Task: estimate the r²SCAN result for RbBe2F5 [C2].
Answer: formation energy from the elements -3.4 eV/atom

Q: What does r2SCAN+rVV10, from the optical spectrum give for CaY2Te3 [Immm]?
A: The Drude plasma energy ħω_p is 4.41 eV.

Task: estimate the G0W0 with spin-orbit coupling result for NaSb3O4I2 [P1].
Answer: calculated energy band gap 3.2 eV

Task: estimate the PBEsol with the coupling to phonons result for RhHg4 [Im-3m].
Answer: electronic heat capacity coefficient γ_el 10.88 mJ/(mol K²)

Q: What does rev-vdW-DF2 give for HgPSeS2 [P-1]?
A: The volumetric mass density is 5.23 g/cm^3 and the energy above the convex hull of competing phases is -2 meV atom⁻¹.

Task: estimate the r2SCAN+rVV10 result for dysprosium chloride [Cmcm] (remark: 4f moments left out).
Answer: magnetization M 0.0 μB/atom

Q: What does PBE give for Lu3Mg3RhPd2 [P-62m]?
A: The magnetization M is 0.0 μB/atom.

Task: estimate the r²SCAN result for platinum monoboride [P6_3/mmc].
Answer: cell volume per atom 12 Å^3/atom
As measured, PtB (P63/mmc) has a volume of 9.91 Å³/atom (diffraction).

Task: estimate the r²SCAN result for LuPt [Pm-3m].
Answer: solar absorptivity of a planar surface 32 %, plasmonic figure of merit −ε′/ε″ at 633 nm 1.19, optical reflectance for 633 nm light 68 %, luminous transmittance in daylight (10 nm film) 51 %, reflectance difference between polarizations at 633 nm 0 points and E_p,mid/E_p,max of the three principal plasma energies 1

Q: What does r2SCAN+rVV10 give for K4Si3B3O12Cl [P-43n] (remark: without LO-TO splitting)?
A: The highest Γ-point phonon frequency is 1169 1/cm.

Task: estimate the r2SCAN+rVV10 result for Pt2GaAl3 [Pn-3m].
Answer: formation energy from the elements -0.8 eV/atom

Q: What does r²SCAN give for MgTcP [P4/nmm]?
A: The r2SCAN full-QHA average linear CTE at 300 K is 9.0 ppm/K and the r²SCAN fraction of the positive part of CTE(300 K) compensated by modes with γ_i < 0 is 0.0 %.

Task: estimate the PBEsol result for MgOs2Si [Fm-3m].
Answer: cell volume per atom 13 Å^3/atom

Task: estimate the r²SCAN result for Ba2CeZrO6 [C2/m].
Answer: high-frequency dielectric constant ε_∞ (r2SCAN) 4.75

Task: estimate the r²SCAN result for BaAu2Sb2 [P4/nmm].
Answer: magnetization M 0.0 μB/atom

Task: estimate the r2SCAN+rVV10 result for TlAgSe [Pnma].
Answer: maximum eigenvalue of the hole effective-mass tensor 0.84 m_e, VB1–VB2 splitting at the VBM 0.28 eV, minimum interband spacing to the next-higher band over near-edge electron states 0.00 eV, smallest energy separation to the next band among states near the valence band maximum 0.00 eV, mean effective mass m* of the heavier charge carrier 0.62 m_e and contrast between the preferred directions of electrons and holes 1.6